MoWC in Pmn2_1 by DFT-r2SCAN -> heat of formation -0.1 eV atom⁻¹
HfZrCSi in P4/mmm by DFT-r2SCAN -> heat of formation -0.5 eV atom⁻¹
TiCuAl in I4mm by DFT-PBE -> heat of formation -0.3 eV atom⁻¹
NiCu3 in P4/mmm by DFT (LDA) -> heat of formation 0.0 eV atom⁻¹
SrCAs2 in R-3m by PET-OMat-S (machine-learned potential) -> heat of formation 0.1 eV atom⁻¹
Zr2Si in I4/mcm by SevenNet-l3i5 (machine-learned potential) -> heat of formation -0.8 eV atom⁻¹ [observed: formation enthalpy -50 kcal/mol (CuAl2 type, 298 K)]
quartz (SiO2) in P3_121 by DFT-r2SCAN (remark: doubtful: it includes the strain energy of another functional's geometry) -> heat of formation -3.1 eV atom⁻¹ [observed: formation enthalpy -910.9 kJ/mol (298 K, Kubaschewski thermochemical tables)]
B2 MgRh by MACE-MPA-0 (machine-learned potential) -> heat of formation -0.5 eV atom⁻¹
CdCS3 in R-3c by SevenNet-l3i5 (machine-learned potential) -> heat of formation 0.0 eV atom⁻¹
Ba2NH in R-3m by DFT-PBEsol -> heat of formation -0.6 eV atom⁻¹
RbBiS2 in R-3m by WC (remark: doubtful: it includes the strain energy of another functional's geometry) -> heat of formation -0.8 eV atom⁻¹
GaAl2As2Sb in I-4m2 by DFT-r2SCAN -> heat of formation -0.4 eV atom⁻¹